tetragonal Na₅InF₈ (sodium indium fluoride) [No. 82] was studied in PET-MAD-S 1.6 (machine-learned potential), where its formation energy equals -2.93 eV per atom. Ba2Zn2Sn [C2/c] was studied in r2SCAN+SOC, where its computed band gap equals 0.00 eV. Within r²SCAN, Mg2Ni2Si3 [C2/m] is found to have a volume of 13.9 Å³ per atom. Within PET-OMat-S (machine-learned potential), tetragonal BaPt₂B₂ (barium platinum boride) [No. 139] is found to have an elastic constant C44 of 30.97 GPa, a Poisson's ratio (Hill average) of 0.274, a longitudinal speed of sound in a polycrystal of 4.159 km/s, a transverse speed of sound in a polycrystal of 2.320 km/s and an elastic Debye temperature of 292.3 K. triclinic C₂H₆N₁₀O₂ [No. 2] (-2% (001) biaxial strain) was studied in r2SCAN+D3(BJ), where its volume equals 8.4 Å³ per atom. When unstrained C2H6N10O2 (P-1) is measured, the volume is 8.77 Å³/atom (298 K, diffraction). A sheet of HfS2 was studied in MS2, where its mean electron effective mass equals 0.45 electron masses. Within RPA@r2SCAN, cubic HfSi (hafnium silicide) [No. 225] is found to have a formation energy of -0.46 eV per atom. Experimentally, HfSi (Pnma) has a formation enthalpy of -34 kcal/mol (298 K, listed as formation energy). Within BEEF-vdW, rhombohedral CeCdPO [No. 166] (in the unit cell of CeZnPO) is found to have a computed band gap of 0.00 eV. orthorhombic LaCN₂F [No. 63] was studied in r2SCAN+SOC, where its computed smallest direct gap equals 3.059 eV. BeO [P42/mnm] (-1% uniaxial strain along [100]) was studied in HSE, where its computed band gap equals 9.22 eV. Experiment gives unstrained BeO (adamantine) a band gap of 10.5 eV (300 K). Ga5As2Sb3 [I-4m2] was studied in r²SCAN, where its lattice constant a equals 4.212 Å, its lattice constant c equals 29.67 Å, its density equals 5.449 g/cm³ and its mean distance to the nearest neighbour equals 2.565 Å. orthorhombic Y₂Nb₃FeGe₄ (yttrium niobium iron germanide) [No. 21] (in the unit cell of Y₂TaNb₃Ge₄) was studied in r²SCAN, where its net magnetic moment equals 0.29 μB per atom. Within LDA, HfPd9Sn2 [P4/mmm] is found to have a density of states within about 0.4 eV of the Fermi level of 0.277 states/eV per atom. tetragonal Na₂InAlSe₄ (sodium indium aluminum selenide) [No. 82] was studied in GGA-PBEsol, where its computed band gap equals 1.90 eV. orthorhombic intermetallic ScFeAl₂ [No. 63] (FM state) was studied in GGA-PBEsol, where its formation energy equals -0.39 eV per atom. ZrTiVN4 [Cmc21] was studied in GGA-PBEsol, where its density of states within about 0.4 eV of the Fermi level equals 0.315 states/eV per atom. Within HSE, monoclinic Hf₈Co₄As₃P [No. 8] is found to have a computed band gap of 0.00 eV. Y6CSb2S3 [C2/m] was studied in r²SCAN, where its mean distance from the Sb site to its 6 nearest neighbours equals 3.028 Å. cubic Mg₄La₄Zn₃CdIn₄ [No. 215] was studied in GAM, where its volume equals 25.9 Å³ per atom. Within GGA-PBEsol, orthorhombic intermetallic CoPdNi₃ [No. 44] (uniaxially strained by -1.2% along [001]) is found to have a volume of 11.3 Å³ per atom. Within GGA-PBEsol, hexagonal intermetallic RhCo₇ [No. 187] is found to have a lowest optical phonon at the zone centre (negative if imaginary) of 122.9 cm⁻¹. trigonal Fe₉Al₂Si (iron aluminum silicide) [No. 164] was studied in r²SCAN, where its density of states within about 0.4 eV of the Fermi level equals 0.426 states/eV per atom, its spin polarisation near the Fermi level equals -25.15 % and its largest spin moment on one atom equals 2.588 μB. monoclinic Cu₂MnSiSSe₃ [No. 8] was studied in GGA-PBEsol (remark: doubtful), where its mean electron effective mass equals 1.84 electron masses. orthorhombic C₄H₆I₂N₂Zn [No. 63] (at 0.5 GPa) was studied in r2SCAN+D3(BJ), where its longest distance from H to its first shell of neighbours equals 1.091 Å and its change in volume equals -4.884 %. hexagonal intermetallic Mn₅Co [No. 189] was studied in HSE, where its computed band gap equals 0.00 eV. trigonal ZnBr₂ (zinc bromide) [No. 164] was studied in rev-vdW-DF2, where its elastic constant C33 equals 25.71 GPa, its elastic constant C44 equals 5.61 GPa and its Poisson's ratio (Hill average) equals 0.295. Within rev-vdW-DF2, orthorhombic intermetallic TiRuAl [No. 38] (uniaxially strained by -3% along [001]) is found to have a computed band gap of 0.00 eV. cubic CmPd₃ [No. 221] was studied in GGA-PBEsol, where its formation energy equals -0.79 eV per atom. Within GGA-PBEsol, Ba5Ga5Al [P-6m2] is found to have a density of states within about 0.4 eV of the Fermi level of 0.633 states/eV per atom. cubic Sr₂NiTaO₆ (strontium nickel tantalum oxide) [No. 225] (FM state) was studied in LDA+U, where its density of states within about 0.4 eV of the Fermi level equals 0.280 states/eV per atom, its spin polarisation near the Fermi level equals 54.80 % and its largest spin moment on one atom equals 1.395 μB. Within r²SCAN, orthorhombic LaRuMnSi₂ (lanthanum ruthenium manganese silicide) [No. 22] is found to have a volume of 17.9 Å³ per atom. trigonal Hg₂MgSeTe₂ [No. 156] was studied in vdW-DF3-opt2, where its shear modulus (Hill average) equals 12.06 GPa, its Young's modulus (Hill average) equals 32.82 GPa, its elastic constant C11 equals 60.59 GPa, its elastic constant C12 equals 32.74 GPa, its elastic constant C13 equals 26.34 GPa and its elastic constant C33 equals 61.11 GPa.